We ran PBEsol on Cs4Br3Cl (Im-3m, No. 229) and found that its formation energy is -1.9 eV/atom. We ran LDA on the (11-20) HfZr surface (P-6m2, No. 187) (16.1 Å thick) and found that its work function is 2.8 eV. We ran PET-OMat-S (machine-learned potential) on Al2PAs (R3m, No. 160) and found that its bulk modulus is 74 GPa. We ran MACE-MPA-0 (machine-learned potential) on Cd4Hg4Te7Se (P3m1) and found that its elastic constant C44 is 10.64 GPa, its highest zone-centre vibration of the computed cell is 147.9 cm⁻¹ and its energy of mixing from CdHgTe2 and CdHgSe2 in the P3m1 structure is 0.063 meV/atom. When YNbO4 (P2/c) is calculated with LDA, the computed smallest direct gap is 3.633 eV. Measurements on YNbO4 (C2/c) find a band gap of 4.4 eV (transmittance). We ran SevenNet-l3i5+D3(BJ) (machine-learned potential) on a neutral I vacancy in phosphorus(III) iodide (PI3) (R-3, No. 148) (32-site supercell, μ_I at the I-rich limit) and found that its formation energy is 1.5 eV. We ran PBE on the (0001) hcp gold surface (P63/mmc, No. 194) (21.9 Å thick) and found that its mean distance to the nearest neighbour is 2.922 Å, its distance between the film's outermost nuclei is 19.50 Å and its shortest distance between two atoms is 2.922 Å. When a neutral Zn vacancy (site 1 of 2) in CdHg2Zn2Te5 (Imm2, No. 44) (30-atom simulation cell, with respect to the elemental phases) is calculated with PBEsol, the formation energy is 2.1 eV. When delafossite silver aluminium oxide (R-3m, No. 166) is calculated with B3LYP, the computed widest gap near the Fermi level is 3.191 eV and the computed gap between filled and empty levels is 3.191 eV. In experiments on AgAlO2 (R-3m), the band gap is 3.2 eV (3-layer polytype, powder, diffuse reflectance). We ran r2SCAN on AlBNSb (P-6m2, No. 187) (remark: doubtful) and found that its density of states within about 0.4 eV of the Fermi level is 0.073 states/eV per atom. When the (010) Bi3SbS3Te3 surface (Cm, No. 8) (6.3 Å thick) is calculated with PET-OMat-S (machine-learned potential), the surface energy is 0.2 J/m2. When a Se atom occupying a N lattice site (next to 2 Hf and 4 Ti) in Hf3TiC2N2 (P4mm, No. 99) (1 out of 8) is calculated with SevenNet-0 (machine-learned potential), the substitution energy is 2.7 eV. We ran r2SCAN on a neutral O interstitial in TaWMo2Si8 (Pmmm) (24-atom cell) and found that its largest shift of a host atom is 0.162 Å. When the (100) CdHgZnTe3 surface (Imm2, No. 44) (6.7 Å thick) is calculated with PET-OMat-S (machine-learned potential), the surface energy is 0.2 J/m2. We ran revPBE on the (10-10) surface of WCu5 (P6322) (7.8 Å film) and found that its work function is 3.8 eV. When the (11-20) MnNiTe2 surface (R-3m, No. 166) (5.7 Å thick) is calculated with AM05, the work function is 3.8 eV. We ran LAK on magnesium thiochromite (MgCr2S4) (Fd-3m, No. 227) and found that its largest spin moment on one atom is 3.056 μB. We ran PBEsol on the (11-20) surface of ZrTiN2 (P-6m2) (9.1 Å film) and found that its work function is 3.6 eV. We ran PBEsol on the (100) RuB2-type osmium diboride surface (8.6 Å thick) and found that its work function is 5.2 eV. When the (100) surface of ZrSiO4 (I-4m2) (3.7 Å film) is calculated with PBE, the ionization potential is 7.3 eV. We ran PBE on the (001) rock-salt silver monochloride surface (10.9 Å thick) (remark: doubtful: it includes the strain energy of another functional's geometry) and found that its surface energy is 0.1 J/m2. When Al2Ir (P4/mmm, No. 123) is calculated with PW91, the density of states within about 0.4 eV of the Fermi level is 0.321 states/eV per atom. We ran r2SCAN+D3(BJ) on a neutral Te vacancy (next to 6 Bi) in Bi3SbS2Te4 (Cm, No. 8) (periodic cell with 30 atoms) and found that its mean outward shift of the defect site's first shell of neighbours is -0.104 Å and its largest shift of a host atom is 0.377 Å. We ran r2SCAN+rVV10 on a two-dimensional crystal of Sb4SSe2Te3 (Cm, No. 8) (2-layer) (remark: doubtful) and found that its electron affinity is 4.1 eV. When the (0001) surface plane of scandium(III) oxide (Sc2O3) (R-3c, No. 167) (4.8 Å thick) is calculated with r2SCAN, the electron affinity is 1.1 eV. We ran PET-OMAD-S+D3(BJ) (machine-learned potential) on a sheet of In4TeSe2S (Cm) (2 layers) and found that its cleavage energy is 0.5 J/m2. When RuCo (P-3m1, No. 164) is calculated with PBEsol, the density of states within about 0.2 eV of the Fermi level is 1.069 states/eV per atom, the mean Fermi velocity is 3.618 10⁵ m/s, the spin polarisation near the Fermi level is -10.60 % and the largest spin moment on one atom is 1.484 μB. We ran RPBE on the (001) surface plane of aluminium (Al) (6.1 Å thick) and found that its work function is 4.3 eV. When the (001) surface of Al (Fm-3m) is measured, the work function is 4.41 eV (fcc, (001) face). We ran PET-OMat-S+D3(BJ) (machine-learned potential) on the (11-20) wurtzite aluminium arsenide surface (8.0 Å thick) and found that its surface energy is 0.9 J/m2. We ran PET-OMat-S (machine-learned potential) on Fe3Co2Ni (Cmmm) and found that its formation energy is 0.0 eV/atom. When Si6GeC3Sn2 (Cm, No. 8) is calculated with rSCAN (remark: doubtful), the density of states within about 0.4 eV of the Fermi level is 0.092 states/eV per atom. When a (10-10) thin film of PtSn (t ≈ 7 Å, outermost Sn atoms replaced with Ge) is calculated with PBEsol (remark: doubtful), the work function is 4.6 eV.